Task: estimate the MACE-MPA-0 (machine-learned potential) result for tetragonal Ni5Pt in P4/mmm.
Answer: enthalpy of formation 0.00 eV atom⁻¹

Q: What does PBEsol+SOC give for trigonal Mn3Mg3Se4Te2 in P3m1 (remark: not the ground state)?
A: The net spin moment is 1.24 Bohr magnetons per atom.

Task: estimate the LC-ωPBE result for monoclinic ordered Sn0.75Ge0.25Se in Cm (under 1.5 GPa pressure).
Answer: calculated E_g^dir 4.816 eV

In the lab, MgTe (P63mc) shows a volume of 32.42 Å³/atom (diffraction).
Q: What does SOGGA11 give for cubic MgTe in F-43m?
A: The mean atomic volume is 36.1 Å3/atom.

Q: What does HISS+SOC give for MgHg4Se4Te in I-4m2 (+2.4% biaxial strain in the (001) plane)?
A: The calculated E_g^dir is 0.431 eV, the strain energy is 5.019 meV per atom and the mean in-plane stress σ_∥ (positive = tensile) is 1.139 GPa.

Measurements on unstrained FeBaO3 (R3m) find a volume of 13.08 Å³/atom (293 K, diffraction).
Task: estimate the PET-OMat-S (machine-learned potential) result for cubic FeBaO3 (under biaxial strain of -1.2% in the (111) plane).
Answer: mean atomic volume 12.8 Å3/atom

Q: What does DFT-r2SCAN give for monoclinic Sb2SO6 in C2/c (remark: doubtful: two programs disagree under PBEsol)?
A: The hole conductivity effective mass (directional harmonic mean) is 1.195 mₑ.

Task: estimate the DFT-PBEsol result for orthorhombic CaO2 in Cmcm.
Answer: lowest ω_opt(Γ) (< 0 if imaginary) 27.76 cm^-1

Task: estimate the DFT-PBEsol result for rhombohedral ordered BeS0.2Te0.8 in R3m (under biaxial strain of +1% in the (10-10) plane).
Answer: strain energy 1.771 meV per atom and mean in-plane stress σ_∥ (positive = tensile) 1.371 GPa

Q: What does DFT-r2SCAN give for monoclinic Al2ScYN4 in C2/m (under biaxial strain of +1.2% in the (010) plane)?
A: The strain energy is 3.566 meV per atom and the mean in-plane stress σ_∥ (positive = tensile) is 4.348 GPa.

Task: estimate the HSE06+D3(BJ) result for SeS2 in C2 (+1.5% uniaxial strain along [010], other dimensions held).
Answer: calculated VBM–CBM gap 2.41 eV

Q: What does PBEsol0 give for Ag2Sc2S3Se in C2 (-2% biaxial strain in the (001) plane)?
A: The calculated VBM–CBM gap is 3.30 eV.

Task: estimate the DFT-PBEsol result for shirokshinite (Mg2NaKSi4O10F2) ([100] axis strained uniaxially by -1.5%).
Answer: lowest ω_opt(Γ) (< 0 if imaginary) 65.90 cm^-1, mean electronic dielectric constant ε_∞ 2.490 and static refractive index n(0) averaged over directions 1.578

Task: estimate the DFT-r2SCAN result for MgPb2SnTe4 in C2/m.
Answer: enthalpy of formation -0.55 eV atom⁻¹

Q: What does EAM (force field) give for L12-ordered CuAu3 (under biaxial strain of +2% in the (110) plane) (remark: without LO-TO splitting)?
A: The ω_max(Γ) is 176 cm^-1.

Q: What does DFT-HSE06 give for tetragonal GaIn5Rh4Ru2 in I4mm ([110] axis strained uniaxially by +1%)?
A: The mean atomic volume is 15.9 Å3/atom.

Task: estimate the MACE-MPA-0 (machine-learned potential) result for orthorhombic GaTi5 in Cmmm (remark: without LO-TO splitting).
Answer: ω_max(Γ) 198 cm^-1

Task: estimate the DFT-PBEsol result for rhombohedral W2Ti3Si2C7 in R3m.
Answer: DOS near E_F (about ±0.4 eV) 0.276 states/eV per atom

Task: estimate the DD-RSH-CAM+SOC result for NaScRuH6 in F-43m (on the lattice of NaYRuH6).
Answer: calculated E_g^dir 4.441 eV

Q: What does DFT-r2SCAN give for tetragonal ZrKCs2OH5 in I4mm ([100] axis strained uniaxially by +1%)?
A: The lowest ω_opt(Γ) (< 0 if imaginary) is 54.27 cm^-1, the mean electronic dielectric constant ε_∞ is 2.987 and the static refractive index n(0) averaged over directions is 1.728.

Task: estimate the LDA (VWN) result for tetragonal In2VNb5 in I4/mmm.
Answer: DOS near E_F (about ±0.2 eV) 0.627 states/eV per atom

Q: What does DFT-PBEsol give for tetragonal CdZnMg2S4 in I-4?
A: The bulk modulus B_0 is 64 GPa.

Q: What does DFT-HSE06 give for rhombohedral Al3InAs2Sb2 in R3m (under biaxial strain of +3% in the (0001) plane)?
A: The mean atomic volume is 28.7 Å3/atom.

Q: What does PET-OMat-S (machine-learned potential) give for tetragonal SnRuLa in P4/nmm?
A: The bulk modulus B_0 is 65 GPa.

Q: What does DFT-HSE06 give for tetragonal RuIrCaGe2 in I-4m2 (fixed CaCoRuGe2 cell)?
A: The lowest ω_opt(Γ) (< 0 if imaginary) is 139.3 cm^-1.

Task: estimate the DFT-r2SCAN result for tetragonal Al2GaBN4 in I-4 (under 2 GPa pressure).
Answer: lowest ω_opt(Γ) (< 0 if imaginary) 290.3 cm^-1, lattice thermal conductivity (κ_xx + κ_yy + κ_zz)/3 at room temperature 77.96 W m⁻¹ K⁻¹, κ_L perpendicular to c at room temperature 81.48 W m⁻¹ K⁻¹, lattice thermal conductivity parallel to c (300 K) 70.90 W m⁻¹ K⁻¹ and orientation-averaged phonon thermal conductivity at room temperature for isotopically pure material 83.05 W m⁻¹ K⁻¹

Q: What does DFT-PBEsol give for monoclinic Tl2YLaTeS3 in Pm?
A: The mean atomic volume is 28.9 Å3/atom.

Task: estimate the r2SCAN+SOC result for TaNbWMo in I4/mmm (-0.5% biaxial strain in the (001) plane).
Answer: mean atomic volume 16.6 Å3/atom

Task: estimate the DFT-r2SCAN result for Pb3SnSe4 in R-3m (-2% biaxial strain in the (0001) plane).
Answer: mean atomic volume 28.3 Å3/atom

Q: What does DFT-r2SCAN give for trigonal Mg5Hg3S5Se3 in P3m1 (remark: without LO-TO splitting)?
A: The ω_max(Γ) is 389 cm^-1.

Task: estimate the PET-OMat-S (machine-learned potential) result for rhombohedral TaAg3SSe3 in R3m (under biaxial strain of -0.75% in the (0001) plane).
Answer: strain energy 0.331 meV per atom and mean in-plane stress σ_∥ (positive = tensile) -0.237 GPa

Q: What does HSEsol give for trigonal Sn2PtNi in P-3m1?
A: The calculated VBM–CBM gap is 0.00 eV.